First-principles data

crystal  symmetry  case  method  remark  result  lab value
ZrSiSe (zirconium silicon selenide)  P4/nmm  -  DFT (PBE)  -  calculated Eg 0.00 eV  -
NiCrAs  Pnma  -  DFT (PBE)  -  cell volume per atom 13.4 Å³ per atom  NiCrAs (P-62m): volume 13.09 Å³/atom (diffraction)
NiSc2As  P21/m  -  DFT (r2SCAN)  -  cell volume per atom 17.7 Å³ per atom  -
Be8Ni9Tm2  R-3m  -  DFT (PBE)  4f moments left out  net spin moment 0.00 μB/atom  -
CrAlF6  R-3  double counting: following, kelvin: 600  PBEsol+DMFT at 600 K  -  percentage of magnetic-ion-derived states at the poorer edge of the DMFT gap Eg, reported as 0 if Eg is zero or set by a wide band 87 %; mean persistent Cr moment (DMFT) 2.9 μB  -
NaOH (sodium hydroxide)  Cmc21  -  DFT (PBE)  -  D_calc 2.11 g/cm3; decomposition energy (negative if stable) -117 meV atom⁻¹; energy of cohesion 3.48 eV per atom  NaOH (Cmcm): density 2.03 g/cm³, cohesive energy 999.75 kJ/mol (enthalpy of atomisation at 298 K)
C15 Fe2Ti  -  -  DFT (r2SCAN)  -  cell volume per atom 13.3 Å³ per atom  Fe2Ti (P63/mmc): volume 12.89 Å³/atom (diffraction)
Ag3K2RbAs2  R-3m  -  r²SCAN+rVV10  -  ΔEf -0.43 eV per atom  -
Pb3NiY5  P63/mcm  -  DFT (r2SCAN)  -  net spin moment 0.00 μB/atom  -
BeMgLa2S5  Cmc21  -  DFT (PBE)  -  D_calc 4.18 g/cm3; decomposition energy (negative if stable) 34 meV atom⁻¹; energy of cohesion 4.97 eV per atom  -
Ca3PdIn3Ga2  P-62m  -  DFT (r2SCAN)  -  D_calc 5.64 g/cm3; decomposition energy (negative if stable) 34 meV atom⁻¹; energy of cohesion 3.20 eV per atom; density of states at the Fermi energy 0.38 per eV per atom  -
half-Heusler PdScSb  F-43m  -  DFT (r2SCAN)  -  net spin moment 0.00 μB/atom  -